crystal; space group; case; theory; remark; result; experimental value
tetragonal indium tin fluoride (In2SnF4); #139; at the lattice parameters of In2PbF4; rVV10; -; lowest zone-centre optic mode frequency (negative when imaginary) 31.62 1/cm; -
cubic Hf-Zr compound Hf3Zr; #221; -; SOGGA; without LO-TO splitting; highest optical phonon frequency at Γ 156 1/cm; -
trigonal Ru-Cu-Ag compound RuCu2Ag; #156; -; DFT-PBEsol; -; atomic volume 13.3 Å³ per atom; -
rhombohedral NiCN2; #166; (0001) in-plane biaxial strain of -3%; DFT-r2SCAN; -; atomic volume 9.4 Å³ per atom; unstrained NiCN2 (P63/mmc): volume 9.98 Å³/atom (293 K, diffraction)
FeCo2Ga; Fm-3m; +1.5% uniaxial strain along [111], other dimensions held; SCAN+rVV10; -; "near-Fermi-level density of states (DOS, window half-width ≈ 0.2 eV) 0.352 states/eV per atom; mean magnitude of the group velocity on the Fermi surface 5.215 10⁵ m/s; spin polarisation near the Fermi level 10.51 %; maximum local spin moment 2.889 μB; E_strained − E_unstrained 3.016 meV/atom; uniaxial tensile stress (negative in compression) 5.832 GPa"; -
monoclinic cesium sodium indium oxide (CsNaIn2O2); #8; -; DFT-r2SCAN; -; "lowest zone-centre optic mode frequency (negative when imaginary) 54.30 1/cm; ε_∞ (isotropic average) 5.324; long-wavelength index of refraction (isotropic average) 2.308"; -
cubic Sc-Ti-W compound ScTiW4; #216; -; SevenNet-0 (machine-learned potential); -; "longitudinal sound velocity v_l (polycrystalline) 4.573 km s⁻¹; transverse sound velocity v_t of the polycrystalline aggregate 1.922 km s⁻¹; elastic-constant Debye temperature T_D 246.4 K"; -
La6BiO12; R-3; -; MACE-MPA-0 (machine-learned potential); -; "VRH shear modulus G 42.56 GPa; E_Hill 113.4 GPa; elastic constant C11 168.8 GPa; elastic constant C12 92.09 GPa; elastic constant C13 76.51 GPa; elastic constant C33 186.5 GPa"; -
monoclinic tin silicide (SnSi5); #12; -; optB88-vdW; -; hole eff. mass (directional harmonic avg.) 0.192 m0; -
trigonal tantalum niobium titanium carbide (TaNbTi2C2); #156; -; DFT-r2SCAN; -; "near-Fermi-level density of states (DOS, window half-width ≈ 0.2 eV) 0.926 states/eV per atom; intraband plasma frequency ω_p (isotropic average) 4.077 eV; intraband plasma energy for polarisation parallel to the basal plane 4.034 eV; intraband plasma energy for polarisation parallel to the c axis 4.162 eV; directionally averaged resistivity–mean free path product 9.015 10⁻¹⁶ Ω m²; basal-plane ρλ 9.133 10⁻¹⁶ Ω m²"; -
rock-salt GaN; #225; -3% (111) biaxial strain, out-of-plane dimension fixed; DFT-HSE06; -; lowest zone-centre optic mode frequency (negative when imaginary) 337.2 1/cm; -
cubic Nb-Al compound NbAl3; #221; -; DFT-r2SCAN; without LO-TO splitting; highest optical phonon frequency at Γ 354 1/cm; -
trigonal Ba3SSe2; #164; at the lattice parameters of Pb3SSe2; DFT-HSE06; -; computed band-gap energy 2.39 eV; -
hexagonal tungsten tantalum titanium carbide (WTaTiC3); #174; -; r2SCAN+rVV10; -; near-Fermi-level density of states (DOS, window half-width ≈ 0.2 eV) 0.903 states/eV per atom; -
cubic Ba4Te3O; #221; -; PET-MAD-S 1.6 (machine-learned potential); -; "VRH shear modulus G 22.43 GPa; E_Hill 55.27 GPa; highest Γ-point phonon frequency of the simulation cell 133.4 1/cm; ν (Hill average) 0.232; longitudinal sound velocity v_l (polycrystalline) 3.592 km s⁻¹; transverse sound velocity v_t of the polycrystalline aggregate 2.122 km s⁻¹"; -
tetragonal Ta-W-Ag compound Ta2W2Ag; #139; -; DFT-r2SCAN; -; lowest zone-centre optic mode frequency (negative when imaginary) 96.80 1/cm; -
tetragonal In2AlP2As; #119; under 3 GPa pressure; DFT-r2SCAN; -; "lowest zone-centre optic mode frequency (negative when imaginary) 55.42 1/cm; mean phonon thermal conductivity κ_ph at a temperature of 300 K 22.41 W m⁻¹ K⁻¹; κ_lat ⊥ c at 300 K 26.02 W m⁻¹ K⁻¹; isotropic average of the lattice thermal conductivity tensor at 300 K in the absence of isotopic disorder 22.45 W m⁻¹ K⁻¹"; -
hexagonal Ag-Cu compound AgCu; #194; -; BLYP; without LO-TO splitting; highest optical phonon frequency at Γ 228 1/cm; -
orthorhombic beryllium zinc selenide (BeZnSe2); #26; -; DFT-r2SCAN; -; formation energy from the elements -0.87 eV/atom; -
rhombohedral strontium nickel bromide (SrNiBr6); #166; -; DFT-HSE06; doubtful: it relaxed to a cell whose proportions differ from the given one's by over 8%; atomic volume 34.7 Å³ per atom; -
corundum-type In2S3; -; (11-20) in-plane biaxial strain of -3%; DFT-HSE06; -; computed band-gap energy 1.63 eV; unstrained In2S3 (β, I41/amd): band gap 2.0 eV
trigonal tungsten vanadium nitride (WVN); #156; -; RPA@r2SCAN; -; formation energy from the elements -0.43 eV/atom; -
triclinic Zn2SnGePAs3; #1; -; DFT-PBEsol; -; formation energy from the elements -0.15 eV/atom; -
hexagonal-diamond Ge; #194; (11-20) in-plane biaxial strain of +2.4%; Tersoff (force field); -; "E_strained − E_unstrained 13.53 meV/atom; average of the two in-plane principal stresses (tension taken as positive) 3.819 GPa"; -
rhombohedral barium strontium ruthenium oxide (Ba2SrRuO6); #148; -; DFT-PBEsol; not the ground state; atomic volume 15.2 Å³ per atom; -
trigonal Hg6S5Se; #156; -; DFT-PBEsol; -; "lowest zone-centre optic mode frequency (negative when imaginary) 16.56 1/cm; mean phonon thermal conductivity κ_ph at a temperature of 300 K 0.823 W m⁻¹ K⁻¹; κ_lat ⊥ c at 300 K 0.834 W m⁻¹ K⁻¹; κ_L,c(300 K) 0.800 W m⁻¹ K⁻¹; isotropic average of the lattice thermal conductivity tensor at 300 K in the absence of isotopic disorder 0.825 W m⁻¹ K⁻¹"; -
tetragonal lithium magnesium hydride (Li2MgH4); #139; -; PET-OMat-S+D3(BJ) (machine-learned potential); -; atomic volume 9.9 Å³ per atom; -
hexagonal gold boride (AuB3); #187; -; DFT (LDA); -; computed band-gap energy 0.00 eV; -
hexagonal MnCoGe; #194; -; DFT-r2SCAN; without LO-TO splitting; highest optical phonon frequency at Γ 300 1/cm; -
Na2MoF5; P4/mmm; -; DFT-HSE06; not the ground state; computed band-gap energy 2.53 eV; -
rhombohedral Sn2Ge3SiN8; #160; -0.75% [0001] uniaxial strain; HSE06+BSE; -; refractive index at λ = 589 nm from the Bethe–Salpeter equation 2.557; -
trigonal indium aluminum nitride (InAlN2); #156; -; ωB97X; -; atomic volume 12.8 Å³ per atom; -